Q: What does DFT-r2SCAN give for orthorhombic SrSnO₃ (Pnma, #62)?
A: The volume is 13.3 Å³ per atom.
In the lab, SrSnO3 (Pnma) shows a volume of 13.13 Å³/atom (diffraction).

Task: estimate the DFT-r2SCAN result for NbCu₂Ga₅ (I4/mmm, #139).
Answer: shear modulus 54 GPa and Young's modulus 140 GPa